Simulation summary

With DFT (r2SCAN), we obtain for MoPd2 (space group Cmcm, No. 63) an E_form of -0.09 eV per atom.
With DFT (LDA), we obtain for In2ZrCl6 (space group P-31m, No. 162) (at a pressure of 6 GPa) a computed Eg (direct) of 1.002 eV.
Calculations on Cd4SSeTe2 (space group Pmm2, No. 25) with DFT (PBEsol) yield a volume per atom of 30.2 Å3/atom.
With hybrid DFT (HSE06), we obtain for CsAlTe2 (space group Immm, No. 71) (at a pressure of 2 GPa) a computed energy gap of 2.11 eV.
Calculations on Ga2Al4P3As3 (space group Cm, No. 8) with MACE-MPA-0 (machine-learned potential) yield a G_Hill of 39.89 GPa, a Hill Young's modulus EH of 103.4 GPa, a Hill-averaged Poisson ratio of 0.296, a Vickers hardness (empirical model) of 6.024 GPa, a longitudinal wave speed cL in a polycrystal of 6.228 km s⁻¹ and a vt (polycrystal) of 3.354 km s⁻¹.
With SevenNet-0 (machine-learned potential), we obtain for kotulskite (PdTe) (+1.5% [1-100]/[0001] shear strain) (remark: without LO-TO splitting) a highest-frequency Γ mode without LO–TO splitting of 102 cm-1.
With SevenNet-0+D3(BJ) (machine-learned potential), we obtain for BiNbO4 (space group C2/c, No. 15) a volume per atom of 13.4 Å3/atom. Experiment gives BiNbO4 (P-1) a volume of 13.55 Å³/atom (diffraction).
With DFT (PBEsol), we obtain for Mn3GaVSe8 (space group R3m, No. 160) (biaxial ε∥ = +0.5%, (0001) plane) (remark: doubtful) a volume per atom of 19.2 Å3/atom.
Calculations on Zn2MgSi2O7 (space group P-42_1m, No. 113) with SevenNet-0 (machine-learned potential) yield a softest optical mode frequency at q = 0 (negative if unstable) of -172.0 cm-1.
With DFT (PBEsol), we obtain for LiCdInSe3 (space group Cm, No. 8) (remark: doubtful) a static dielectric constant of 9.9.
With SevenNet-l3i5 (machine-learned potential), we obtain for MgSc2SiSe6 (space group R-3, No. 148) a compression modulus of 51 GPa.
With optB86b-vdW, we obtain for LaRhZn (space group P-62m, No. 189) an average DOS within approximately ±0.2 eV of the Fermi level of 0.509 states/eV per atom.